Simulation summary

We ran DFT (r2SCAN) on neutral V(O) (4-fold site) in Cs2U2O7 in C2/m, monoclinic (supercell size: 33 atoms, reference: pure elements) (remark: doubtful: it includes the strain energy of another functional's geometry) and found that its energy of formation is 3.90 eV.
We ran DFT (LDA) on B(Te) (site 2 of 2) in mitrofanovite Pt3Te4 (site fraction 1/16) (remark: doubtful: it includes the strain energy of another functional's geometry) and found that its energy of substitution is 2.17 eV.
We ran r2SCAN+SOC on La(Sr) in SrCuP in P-6m2, hexagonal (site fraction 1/8) and found that its electronic DOS in a window of about ±0.4 eV centered on the Fermi energy is 0.271 states/eV per atom.
We ran BEEF-vdW on the (010) surface of Bi2InSbTe6 in Imm2 (6.3 Å film) and found that its WF is 4.30 eV.
We ran MACE-MPA-0 (machine-learned potential) on MnNi4Si6 in I-42m, tetragonal and found that its elastic tensor component C44 is 62.08 GPa, its frequency of the highest optical mode at Γ in the computed cell is 453.3 cm⁻¹, its VRH Poisson's ratio is 0.321, its longitudinal sound velocity vl (polycrystalline) is 6.424 km s⁻¹, its S-wave velocity of the polycrystalline material is 3.297 km s⁻¹ and its Debye temperature (elastic) is 461.4 K.
We ran r2SCAN+D3(BJ) on In5Ga3Te2Se6 in P1, triclinic and found that its computed largest eigenvalue gap in the neighborhood of the Fermi level is 0.902 eV and its computed energy gap between occupied and unoccupied states is 0.902 eV.
We ran DFT (PBEsol) on Mg2Zn3Al2 in C2/m and found that its volume is 16.7 Å^3/atom.
We ran hybrid DFT (HSE06) on Cu2CdGeSe4 in Fmm2, orthorhombic and found that its computed band gap is 0.90 eV. When Cu2CdGeSe4 (I-42m) is measured, the band gap is 1.29 eV (300 K).
When neutral V(W) in NbWCr2 in P4/mmm, tetragonal (simulation box of 32 atoms) is calculated with BEEF-vdW, the electronic DOS in a window of about ±0.4 eV centered on the Fermi energy is 0.945 states/eV per atom.
When a (100) slab of CsPbBr3 in Cmcm, orthorhombic (8.9-Å-thick slab) is calculated with PET-OMat-S (machine-learned potential), the surface energy γ is 0.12 J/m².
We ran r2SCAN+rVV10 on a (001) slab of Y4RhNi in C2/c, monoclinic (5.0-Å-thick slab) and found that its WF is 2.96 eV.
We ran hybrid DFT (HSE06) on a neutral Mn vacancy in AgMnSnSe4 in Imma (28-atom cell) and found that its electronic DOS in a window of about ±0.4 eV centered on the Fermi energy is 0.233 states/eV per atom, its spin polarization ratio near the Fermi energy is 53.45 %, its cell spin magnetic moment is 8.959 μB and its maximum spin magnetic moment on a single atom is 3.918 μB.
When neutral Ni(In) in NiAgIn4 in P4/mmm, tetragonal (simulation box of 24 atoms) is calculated with DFT (r2SCAN), the mean outward NN displacement Δr around the defect is -0.137 angstrom and the maximum host-atom displacement Δr_max is 0.306 angstrom.
We ran DFT (LDA) on Pd(Pt) in BaPtSnGe2 in I4mm, tetragonal (site fraction 1/5) (remark: doubtful: it includes the strain energy of another functional's geometry) and found that its energy of substitution is 0.30 eV.
When As14Au2Te19 in P1 (close pair) is calculated with r2SCAN+rVV10 (remark: doubtful: the cells may differ in a second way, such as a distortion that only some of them made, so their differences needn't come from the stated change), the defect–defect interaction energy (negative if attractive) is -0.368 eV.
We ran DFT (r2SCAN) on In(Mg) in post-perovskite MgGeO3 (site fraction 1/6) and found that its length of lattice vector a is 2.865 angstrom, its lattice constant b is 9.478 angstrom, its unit-cell parameter c is 7.008 angstrom, its doped-site bond distance d_avg, averaged over the 8 nearest neighbours is 2.304 angstrom and its lattice volume change on a per-atom basis is 4.681 %.
When Hf2RuRh in P4/mmm, tetragonal is calculated with BLYP, the E_form is -0.85 eV per atom.
We ran DFT (PBEsol) on Li2NbVS4 in Amm2, orthorhombic (remark: doubtful: it relaxed to a cell whose proportions differ from the given one's by over 8%) and found that its computed band gap is 0.32 eV.
When Zr(Hf) in K2HfPoO6 in Fm-3m, cubic (site fraction 1/4) is calculated with hybrid DFT (HSE06), the computed energy gap between occupied and unoccupied states is 2.307 eV.
When a (100) slab of Zr2Sn in Pnma, orthorhombic (11.8-Å-thick slab) is calculated with HISS (remark: doubtful: it includes the strain energy of another functional's geometry), the surface energy γ is 1.82 J/m².
We ran DFT (r2SCAN) on MgPd2Cu in I4/mmm, tetragonal and found that its length of lattice vector a is 4.242 angstrom and its unit-cell parameter c is 12.63 angstrom.
When a (10-10) film of Hf2AlB6 (about 9 Å thick ({11-20} on the underlying hexagonal axes), with Nb for the outermost Hf) is calculated with HSEsol+SOC (remark: doubtful), the WF is 4.94 eV.
When a (010) slab of SrTlO2Br in P21/m, monoclinic (8.7-Å-thick slab) is calculated with hybrid DFT (HSE06), the computed band gap is 3.51 eV.
We ran hybrid DFT (HSE06) on neutral Se(S) in La4IrSe2S in P2/m, monoclinic (simulation box of 32 atoms) and found that its electronic DOS in a window of about ±0.4 eV centered on the Fermi energy is 0.494 states/eV per atom.
We ran MS-B86bl on neutral Fe(Ga) in FeGa4 in Im-3m, cubic (25-atom supercell, Fe-rich conditions) (remark: doubtful: it includes the strain energy of another functional's geometry) and found that its energy of formation is 0.11 eV.
When Ba2BiTaO6 in R-3 is calculated with HISS, the computed largest eigenvalue gap in the neighborhood of the Fermi level is 4.123 eV and the computed energy gap between occupied and unoccupied states is 4.123 eV. When Ba2BiTaO6 (R-3) is measured, the band gap is 3.2 eV (film, 40 nm, optical absorption).
When Nb3VTe8 in R-3m, rhombohedral is calculated with rVV10 (remark: not the ground state), the computed band gap is 0.00 eV.
We ran SOGGA on TiNi8 in I4/mmm, tetragonal and found that its computed band gap is 0.00 eV.
We ran vdW-DF2 on Ni4Au3 in I4/mmm, tetragonal and found that its electronic DOS in a window of about ±0.2 eV centered on the Fermi energy is 1.165 states/eV per atom, its spin polarization ratio near the Fermi energy is -67.51 % and its maximum spin magnetic moment on a single atom is 0.484 μB.
We ran r2SCAN+D3(BJ)-ATM on S(I) (site 1 of 2) in a sheet of ZrI2 (site fraction 1/24) (remark: doubtful) and found that its conduction band minimum below the vacuum level is 3.79 eV.
We ran r2SCAN+SOC on Zr substituting for Ti in TiRh7 in Fm-3m (1 in 4) and found that its energy of substitution is -0.14 eV.
We ran hybrid DFT (HSE06) on Sc3AuIn2 in P4/mmm, tetragonal and found that its electronic DOS in a window of about ±0.2 eV centered on the Fermi energy is 0.506 states/eV per atom.